Calculated properties

[DFT-LDA] In3Sn2 (Fmmm), +2.4% isotropic strain within the (001) plane (remark: doubtful): energy relative to the unstrained cell = 2.747 meV/atom
[HSE06@PBE] SnO (Pmn21), +1.5% shear strain between [001] and [100]: calculated smallest direct gap = 2.555 eV [measured: unstrained SnO (P4/nmm): smallest direct gap 2.27 eV]
[DFT (PBE)] Na3ScF6 (P21/c): volume = 13.8 Å³ per atom [measured: volume 13.20 Å³/atom (diffraction)]
[DFT-LDA] Ba2BiTaO6 (I4/m), +2.4% uniaxial strain along [001]: energy relative to the unstrained cell = 6.202 meV/atom, uniaxial stress, positive in tension = 5.351 GPa
[BLYP] InAuS (Cmme) (remark: doubtful: it includes the strain energy of another functional's geometry): formation energy = -0.23 eV per atom
[DFT-LDA] GaAl2BN4 (Pm): hole mass (harmonic mean over directions) = 0.714 m_e
[DFT (PBEsol)] chalcopyrite ZnSiAs2, biaxially strained by -3% in the (001) plane, cell otherwise fixed (remark: doubtful): mean electronic relative permittivity = 12.53, long-wavelength refractive index (mean over directions) = 3.539 [measured: unstrained ZnSiAs2 (I-42d): electronic permittivity 10.308 (in the basal plane); unstrained ZnSiAs2 (chalcopyrite, I-42d): refractive index 3.19 (at 10600 nm)]
[DFT-LDA] GaAlAsSb (P3m1): formation energy = -0.19 eV per atom
[TPSS] NaCl-type YbSe, +3% isotropic strain within the (001) plane (remark: 4f levels left out): energy relative to the unstrained cell = 18.46 meV/atom, mean in-plane stress, positive in tension = 3.572 GPa
[r2SCAN meta-GGA] cubic GeTe (Fm-3m): Poisson's ratio (Hill average) = 0.163, longitudinal speed of sound in a polycrystal = 4.257 km/s, transverse speed of sound in a polycrystal = 2.702 km/s, elastic Debye temperature = 296.0 K [measured: GeTe (R3m): Poisson's ratio 0.27 (resonant ultrasound spectroscopy at room temperature), longitudinal speed of sound 2.98 km/s (polycrystal, 300 K, resonant ultrasound), transverse speed of sound 1.74 km/s (polycrystal, 300 K, resonant ultrasound), Debye temperature 166 K (calorimetric, low-temperature limit)]
[r2SCAN meta-GGA] Ti3ZrNb2N6 (P3m1), at 12 GPa: lattice constant a = 3.030 Å, lattice constant c = 15.05 Å, density = 7.004 g/cm³, mean distance to the nearest neighbour = 2.129 Å, shortest distance from Ti to its first shell of neighbours = 2.088 Å, longest distance from Ti to its first shell of neighbours = 2.129 Å
[DFT (PBE)] Sc3YIn2N6 (C2/m): mean electron effective mass = 0.31 electron masses
[MACE-MPA-0 (machine-learned potential)] YLuO3 (P63/mmc): formation energy = -3.72 eV per atom
[r2SCAN meta-GGA] Na6ZnSn2 (C2/m) (remark: doubtful: the gap is so narrow that the bands may be crossed or inverted): calculated smallest direct gap = 0.483 eV
[DFT (PBEsol)] NbWMo (P3m1), -1% isotropic strain within the (0001) plane (remark: doubtful: the average over energy may be far from the value at the Fermi level itself, and can even change the other way): density of states within about 0.2 eV of the Fermi level = 0.486 states/eV per atom
[DFT (PBEsol)] In3Ga2P2As3 (R3m), pressurized to 3 GPa: volume = 23.8 Å³ per atom
[DFT (PBEsol)] NiCoAl2 (P4/mmm): density of states within about 0.2 eV of the Fermi level = 0.554 states/eV per atom, mean Fermi velocity = 3.826 10⁵ m/s
[DFT (PBE)] MnFe2CoNi2 (P2/m), uniaxially strained by +0.8% along [010]: net magnetic moment = 1.96 μB per atom
[PET-OMat-S (machine-learned potential)] GaAlP2 (P-4m2), -2.4% biaxial strain in the (100) plane, other dimensions held: energy relative to the unstrained cell = 15.15 meV/atom, mean in-plane stress, positive in tension = -5.076 GPa
[DFT (PBE)] WS2, 2D sheet: hole mass (harmonic mean over directions) = 0.411 m_e
[DFT (PBE)] AlB2-type CrB2 (remark: not the ground state): density of states within about 0.2 eV of the Fermi level = 0.855 states/eV per atom, mean Fermi velocity = 2.714 10⁵ m/s, spin polarisation near the Fermi level = 57.52 %, largest spin moment on one atom = 0.547 μB [measured: ordered moment 0.5 μB (hexagonal C32 (AlB2-type), single crystal, for Cr, neutron scattering)]
[DFT (PBEsol)] ZrHf2C2Si (P3m1), -2.4% isotropic strain within the (0001) plane: density of states within about 0.2 eV of the Fermi level = 0.266 states/eV per atom, energy relative to the unstrained cell = 19.90 meV/atom, mean in-plane stress, positive in tension = -9.312 GPa
[DFT (PBEsol)] CdZn4S5 (R3m), on the lattice of CdZn4Se5: hole mass (harmonic mean over directions) = 0.403 m_e
[r2SCAN meta-GGA] NaLiBi2O6 (R3): mean electron effective mass = 0.57 electron masses